First-principles data

PBEsol gives TaBaO₃ (Pm-3m, #221) a formation energy from the elements of -2.99 eV per atom.
HSE06 with spin-orbit coupling where it matters, over all directions gives ScSbSe₃ (R3m, #160) a conduction-band effective mass of 0.55 m₀.
r²SCAN predicts that PdMg₂O₄ (Cmmm, #65) has a mass per unit volume of 4.82 g/cm³, a ΔE vs. competing phases of -16 meV/atom and a crystal binding energy relative to isolated atoms of 4.65 eV per atom.
r2SCAN+rVV10 predicts that TiPtCdCuO₆ (P222₁, #17) (temperature: 300) has a relative weight of four-phonon processes in the scattering of heat-conducting phonons at 300 K (r2SCAN Boltzmann transport) of 12.1 % and a thermal-conductivity-weighted median phonon mean free path at 300 K from r2SCAN BTE calculations of 24.9 nm.
r2SCAN+U gives FeBi₂₅O₃₉ (P1, #1) a cell volume per atom of 16.5 Å^3/atom.
r²SCAN gives Te₈Se(101) surface (C2, #5) an E_surf of 0.09 J m⁻².
r²SCAN gives Li2La3Ga2Ge3O5 (R-3m) a cell volume per atom of 17.0 Å^3/atom.
HSE06 gives BiAcO₄ (Cmcm, #63) a cell volume per atom of 16.0 Å^3/atom.
r²SCAN gives Ti₂KCs₅O₇ (P2₁, #4) a calculated bandgap energy of 4.07 eV.
r2SCAN+rVV10 gives KGeNbO₅ (Pna2₁, #33) a cell volume per atom of 15.3 Å^3/atom.
phonons alone in PBEsol, at 300 K gives In₂Cu₂Pd₅ (Cmcm, #63) an electron mean free path λ (300 K) of 30.4 nm.
r²SCAN gives ZrSiP (P4/nmm, #129) a mass per unit volume of 4.84 g/cm³, a ΔE vs. competing phases of 167 meV/atom, a crystal binding energy relative to isolated atoms of 5.45 eV per atom and a DOS at the Fermi level of 0.28 per eV per atom.
r²SCAN predicts that Mo₂BiRbO₈ (P-3m1, #164) has a cell volume per atom of 20.5 Å^3/atom.
r²SCAN predicts that YTh3C2As2 (R-3m) has a formation energy from the elements of -1.06 eV per atom.
r²SCAN gives Al₁₀NiMgTl₂F₃₆ (P-1, #2) (remark: the magnetic order is undecided) a maximum local moment m_max of 1.73 μB, a magnetisation μ_0M of 0.04 T and an energetic preference for ferromagnetism over the lowest-lying alternative ordering of 0.0 meV per magnetic atom.
PBEsol+DMFT at 600 K predicts that Ni₆CuO₁₂ (C2/m, #12) (double counting: following, bands: pbesol, kelvin: 600) has a relative resistivity variation (assumed scattering rate 1/τ → 0.1/τ) of 45 %, a paramagnetic-state power factor at 600 K from dynamical mean-field theory of 11.7 μW/(cm K²) and a κ_el (DMFT, PM phase, T = 600 K) of 3.7 W/(m·K).
r2SCAN+rVV10 with the gap of HSE06, with independent particles gives RhAsSe (Pbca) a film extinction coefficient at 365 nm of 2.74 and a real part of the film's complex refractive index at 365 nm of 4.11.
r2SCAN+U predicts that WTiLiO₄ (P4₁22, #91) has a B_0 of 96 GPa.
In the lab, MgTe (wurtzite, P63mc) shows a formation enthalpy of -209.3 kJ/mol, or -1.085 eV/atom (298 K). r2SCAN+rVV10 predicts that MgTe (P4₂/mnm, #136) has a formation energy from the elements of -0.99 eV per atom.
r2SCAN+rVV10 gives ordered In₀.₂₅Ga₀.₂₅Al₀.₅Sb (P-42m, #111) a mass per unit volume of 4.97 g/cm³, a ΔE vs. competing phases of 11 meV/atom and a crystal binding energy relative to isolated atoms of 3.25 eV per atom.
r²SCAN predicts that ZnGeN₂ (Pna2₁, #33) has a highest principal lattice thermal conductivity (LTC) at 300 K from an r2SCAN phonon BTE calculation of 65.48 W/(m·K).
r²SCAN gives Al₂HgSiSb₄(001) surface (I-42m, #121) (remark: may be polar) an E_surf of 0.62 J m⁻².
When AgCl (Fm-3m) is measured, the volume is 21.33 Å³/atom (diffraction). r2SCAN+rVV10 predicts that AgCl (P4/nmm, #129) has a cell volume per atom of 20.4 Å^3/atom.
r2SCAN+rVV10 gives Bi₆GeTe₉I₂ (P-3m1, #164) a shear modulus of 16 GPa and a modulus of elasticity of 40 GPa.